DFT results

Task: estimate the r²SCAN result for a (310) slab of SrZn11 intermetallic in I4_1/amd.
Answer: surface energy 1.1 J/m2

Task: estimate the r²SCAN+rVV10 result for NaTlF4 (sodium thallium fluoride) in I4_1/amd.
Answer: crystal density 6.63 g/cm3 and cohesive energy per atom 3.59 eV/atom

Q: What does r²SCAN+rVV10 give for YZnAsO in P4/nmm?
A: The E_f is -2.1 eV/atom.

Task: estimate the r²SCAN result for Al8CrW11O48 (aluminum chromium tungsten oxide) in P2.
Answer: theoretical band gap 3.1 eV

Task: estimate the r²SCAN result for Li10Zn8N9 (lithium zinc nitride) in P31m.
Answer: magnetic moment per atom 0.0 μB per atom

Task: estimate the the study of adsorption in HSE06+D4 (starting from r²SCAN's structures) result for a (010) slab of CaCu3Al2 intermetallic in Cmmm.
Answer: energy change on hydrogen adsorption using the HSE06 hybrid functional with Grimme's D4 dispersion -0.79 eV, energy change on nitrogen adsorption using the HSE06 hybrid functional with Grimme's D4 dispersion -0.82 eV and E_ads(H) − E_ads(N) (HSE06+D4) 0.03 eV

Q: What does HSE give for BaGeSi5N8 in Pmn2_1?
A: The V/N is 12 Å3/atom.

Task: estimate the r²SCAN+rVV10 result for Ba3SnTe5 in I4/mcm.
Answer: V/N 38 Å3/atom

Task: estimate the r²SCAN result for ZnSiAs2 in P-42c.
Answer: V/N 21 Å3/atom

Task: estimate the r²SCAN+rVV10 result for LiNbO3-type MgSnO3.
Answer: bulk elastic modulus 179 GPa

Q: What does HSE give for Si9O4N6 in P2_1?
A: The theoretical band gap is 1.9 eV.

Q: What does HSE give for ZrTi4WO13 (zirconium titanium tungsten oxide) in C2/m?
A: The theoretical band gap is 3.0 eV.

Task: estimate the r²SCAN result for a neutral Zn vacancy in BeZnGe2As4 in I-4 (Zn-rich).
Answer: formation enthalpy 2.4 eV

Task: estimate the HSE result for MoO3 in P21.
Answer: theoretical band gap 3.2 eV
Experimentally, MoO3 (orthorhombic, Pnma) has a band gap of 3.03 eV (powder, UV-vis diffuse reflectance).

Task: estimate the RPBE result for a (10-14) slab of CaSnAs2 (calcium tin arsenide) in R-3m.
Answer: RPBE adsorption energy of H 0.00 eV

Task: estimate the r²SCAN result for FeB-type YCu.
Answer: E_f -0.2 eV/atom
Experiment gives YCu (Pm-3m) a formation enthalpy of -39 kJ/mol, or -0.2 eV/atom.

Q: What does r²SCAN give for D022 VAl3?
A: The crystal density is 3.79 g/cm3, the cohesive energy per atom is 4.20 eV/atom and the Fermi-level density of states is 0.171 per eV per atom.

Task: estimate the r²SCAN result for CdAs2O6 in P-31m.
Answer: modulus of rigidity 69 GPa and E-modulus 181 GPa

Q: What does evGW0 give for BiTa6O10(AsO4)5 in P-4?
A: The theoretical band gap is 3.8 eV.

Q: What does RPA, on RPBE's structures give for a (001) slab of BaRuIrAs2 (barium ruthenium iridium arsenide) in I-4m2 (sites: 1)?
A: The CO adsorption energy (RPA) is -0.27 eV.

Task: estimate the r²SCAN result for a (011) slab of TaPt intermetallic in Pmma.
Answer: WF 4.7 eV

Task: estimate the r²SCAN result for a (101) slab of Ni3Ga2Si4 (nickel gallium silicide) in Immm (spin polarization neglected).
Answer: WF 4.9 eV

Q: What does Slack's formula on r²SCAN's elastic constants give for Sr16AcBi7Sc7PaO48 in P-1?
A: The lattice thermal conductivity estimated with the Slack equation at 300 K is 2.6 W m-1 K-1.

Q: What does vdW-DF-cx give for ThCo2Si (thorium cobalt silicide) in Cmcm?
A: The V/N is 16 Å3/atom.

Q: What does r²SCAN give for Mg3Nb2O8 in C2/m?
A: The electronic dielectric constant is 3.46, the lowest optical phonon frequency at Γ is 125 1/cm and the ω_max(Γ) with LO–TO splitting is 881 1/cm.

Q: What does r²SCAN+rVV10 give for Rb2BeSiTe2Se2 in Fdd2?
A: The magnetic moment per atom is 0.0 μB per atom.

Task: estimate the r²SCAN+rVV10 result for a (10-10) slab of Pt2MoP7F24 in R3m.
Answer: surface energy 0.1 J/m2

Q: What does r²SCAN+U give for a (110) slab of Ni17Ga6O26 (nickel gallium oxide) in P1 (remark: may be polar)?
A: The surface energy is 1.5 J/m2.

Q: What does r²SCAN give for MnFeNi4Rh2 intermetallic in P4mm (remark: the magnetic order is undecided)?
A: The magnetic moment per atom is 0.9 μB per atom.

Q: What does r²SCAN+rVV10 give for InAlN2 (indium aluminum nitride) in Pna2_1?
A: The V/N is 13 Å3/atom.

Q: What does r²SCAN give for Zr3Mo4Ge2Si2 in Immm?
A: The E_f is -0.6 eV/atom.

Task: estimate the r²SCAN result for Nd8PoO3(AsO4)7F in P1.
Answer: E_f -2.5 eV/atom